Simulation summary

| Formula | Space group | Method | Result | expt. |
|---|---|---|---|---|
| BaHo2ZnO5 | Pnma | r2SCAN+D3 | unit-cell parameter a 12.228 Å; b-axis lattice constant 5.665 Å; lattice parameter c 7.000 Å | a = 12.348, b = 5.715, c = 7.074 Å (diffraction, on the paper's own axes) |
| rhombohedral perovskite CsGeI$_3$ | - | PBEsol | unit-cell parameter a 8.257 Å; lattice parameter c 10.292 Å | a = 8.358, c = 10.61 Å (293 K, diffraction) |
| tetragonal TlSe | I4/mcm | LDA | unit-cell parameter a 7.809 Å; lattice parameter c 6.880 Å | a = 8.02, c = 7 Å (TlSe type, normal conditions) |
| BaMgF4 | Cmc21 | HSE06+D3 | unit-cell parameter a 4.091 Å; b-axis lattice constant 14.433 Å; lattice parameter c 5.794 Å | a = 4.124, b = 14.501, c = 5.817 Å (200 K, diffraction, on the paper's own axes) |